Formula & Symmetry & Case & Theory & Calculated min. direct gap [eV] & measured \\
\hline
fluorite-type SnO$_2$ & Fm$\bar{3}$m & - & DFT (r2SCAN) & 2.217 & SnO2 (P42/mnm): band gap = 3.6 eV (300 K, optical) \\
wurtzite-derived beta-CuGaO$_2$ & - & ε = -2.4% along [001], all other strain components zero & mBEEF & 0.253 & unstrained CuGaO2 (Pna21): band gap = 1.47 eV (powder, diffuse reflectance absorption edge) \\